Crystal  Space group  Case  experiment  Functional  Remark  Mean atomic volume [A^3/atom]
CuZn3O4  P3m1  -  -  MACE-MPA-0 (machine-learned potential)  -  12.3
MgF2  P63/mmc  -  MgF2 (P42/mnm): volume 10.73 Å³/atom (diffraction)  vdW-DF-cx  -  13.8
Al3BSb4  P-43m  -  -  SevenNet-0 (machine-learned potential)  -  26.7
ordered Hf0.25Ti0.75O2  Pm  under biaxial strain of -2% in the (001) plane  -  GFN1-xTB (tight binding)  doubtful: it relaxed to a cell whose proportions differ from the given one's by over 8%  15.6
Li3N  P6/mmm  -1% uniaxial strain along [0001]  unstrained Li3N (P6/mmm): volume 11.36 Å³/atom (diffraction)  r²SCAN  -  11.0
Si3Ge2Sn  P3m1  -  -  GFN1-xTB (tight binding)  -  24.2
MgTi2O5  Cmc21  -  MgTi2O5 (Cmcm): volume 11.37 Å³/atom (diffraction)  MACE-MPA-0 (machine-learned potential)  -  11.7
omega-phase Ti  -  -  Ti (P63/mmc): volume 17.66 Å³/atom (diffraction)  DFT-LDA  -  15.9
HfZr2NbO8  P-4m2  -  -  PET-OMat-S (machine-learned potential)  -  11.3
FePdAs2Se2  P21  external pressure of 2.5 GPa  -  DFT-LDA  -  16.4
In4GaP3As2  R3m  under biaxial strain of -2.4% in the (0001) plane  -  PBE+D3  -  25.6
W2S3Se  P-3m1  P-3m1 order with 5% unlike pairs  -  GFN1-xTB (tight binding)  -  17.5